Within PET-OMat-S (machine-learned potential), BiNbTe5 (Pm, no. 6) is found to have an E_f of 0.04 eV/atom.
Within PBE, FePtB2 (Imma) (remark: doubtful: it includes the strain energy of another functional's geometry) is found to have an E_f of -0.09 eV/atom.
Within LDA, HfMoN2 (P-6m2, no. 187) (shear strain of +2.25% between the [11-20] and [0001] directions) is found to have a density of states within about 0.2 eV of the Fermi energy of 0.291 states/eV per atom, a ⟨vF⟩ of 2.554 10⁵ m/s, a total energy per atom referenced to zero strain of 3.464 meV/atom and a shear component of the stress tensor of 4.604 GPa.
Within SevenNet-0 (machine-learned potential), Ti2NbN3 (C2/m, no. 12) (ordering with C2/m symmetry, 44% of pairs unlike) is found to have an E_f of -1.52 eV/atom.
Within PBEsol, Ge2Si2C (R3m, no. 160) (-3% biaxial strain in (0001), no Poisson relaxation) is found to have a mean nearest-neighbour (NN) spacing of 2.086 Å, a shortest Si–X distance (X in the first shell) of 1.882 Å and a d_max from Si to its first coordination shell of 2.310 Å.
3C-SiC was studied in SevenNet-l3i5 (machine-learned potential), where its V/N equals 10.5 A^3/atom. When SiC (F-43m) is measured, the volume is 10.35 Å³/atom (diffraction).
Within MACE-MPA-0 (machine-learned potential), SrMn2SbBi (P3m1, no. 156) is found to have an E_f of -0.15 eV/atom.
Ga3Al4P2As5 (Cm, no. 8) (-3% biaxial strain parallel to (010)) was studied in PET-OMat-S (machine-learned potential), where its V/N equals 21.9 A^3/atom.
Within PBE, a sheet of MoS3 (uniaxially strained by +1.5% along a shortest lattice vector) (remark: doubtful: the cells may differ in a second way, such as a distortion that only some of them made, so their differences needn't come from the stated change) is found to have an electron band mass of 1.82 m0.
Within PBEsol, KAs4O6I (P6/mmm, no. 191) is found to have a B0 of 37 GPa.
Within PBE, CoCu (P3m1, no. 156) is found to have a total magnetic moment per atom of 0.80 μ_B/atom.
ordered MnS0.5Te0.5 (R-3m, no. 166) (uniaxially strained by +2.4% along [0001]) was studied in PBEsol, where its a equals 3.699 Å, its unit-cell edge length c equals 18.48 Å, its density equals 6.134 g/cm3, its mean nearest-neighbour (NN) spacing equals 2.544 Å, its shortest Te–X distance (X in the first shell) equals 2.859 Å and its d_max from Te to its first coordination shell equals 2.859 Å.